Calculated properties

Ni2Pt2GeSi3 (P4mm, tetragonal) by r2SCAN meta-GGA => electronic density of states near the Fermi level (within about 0.2 eV) 0.257 states/eV per atom
hafnium titanium oxide (Hf3TiO8) (C222, orthorhombic) by DFT (PBE) => unit-cell edge length a 5.587 Å, lattice parameter b 10.40 Å, c 5.593 Å, theoretical density 7.272 g/cm3, average nearest-neighbor distance 2.017 Å, shortest Ti nearest-neighbour distance 1.973 Å
rock-salt ZnO, (001)-plane biaxial strain: -0.5% by DFT (PBEsol) (remark: without LO-TO splitting) => highest-frequency Γ mode without LO–TO splitting 253 cm^-1 [experimental value: unstrained ZnO (P63mc): highest zone-centre phonon = 551.7 cm⁻¹ (single crystal, 10 K, inelastic neutron scattering)]
yttrium scandium indium nitride (Y3Sc2InN6) (P3m1, trigonal) by DFT (PBE) => computed energy gap 0.49 eV
calcium aluminum tantalum oxide (Ca2AlTaO6) (P4/mmm, tetragonal) by SevenNet-0 (machine-learned potential) => polycrystalline shear modulus in the Voigt-Reuss-Hill approximation 98.33 GPa, E_VRH 249.7 GPa, elastic tensor component C11 373.7 GPa, elastic tensor component C12 96.98 GPa, elastic tensor component C13 103.6 GPa, elastic tensor component C33 282.9 GPa
AlGa3PAs3 (Cm, monoclinic), (010)-plane biaxial strain: +0.8% by GFN1-xTB (tight binding) => elastic strain energy 0.993 meV per atom, half-trace of the in-plane stress tensor (compression negative) 0.849 GPa
Al8Se5S3 (Pm, monoclinic), (001)-plane biaxial strain: +0.8% by GLLB-SC => mh* (harmonic average over directions) 0.562 m_e
Be2YN2Cl (P-6m2) by DFT (PBE) => theoretical density 3.971 g/cm3, average nearest-neighbor distance 2.012 Å, unit-cell edge length a 3.124 Å, c 8.430 Å, avg. NN distance at the Y site (6 neighbors) 2.373 Å
PbSnSi2Ge4 (Pm, monoclinic) by DFT (PBE) => electronic density of states near the Fermi level (within about 0.4 eV) 0.095 states/eV per atom
Pb2Cs2Br3I3 (Cmmm, orthorhombic), (010)-plane biaxial strain: +1.5% by SevenNet-0 (machine-learned potential) => elastic strain energy 2.788 meV per atom, half-trace of the in-plane stress tensor (compression negative) 0.605 GPa
Rh4SbAs (R-3m, rhombohedral) by DFT-LDA => electronic density of states near the Fermi level (within about 0.2 eV) 0.394 states/eV per atom
lead cadmium selenide (PbCdSe2) (R-3m, rhombohedral) by PET-MAD-S 1.6 (machine-learned potential) => lowest zone-centre optic mode frequency (negative when imaginary) 56.12 cm^-1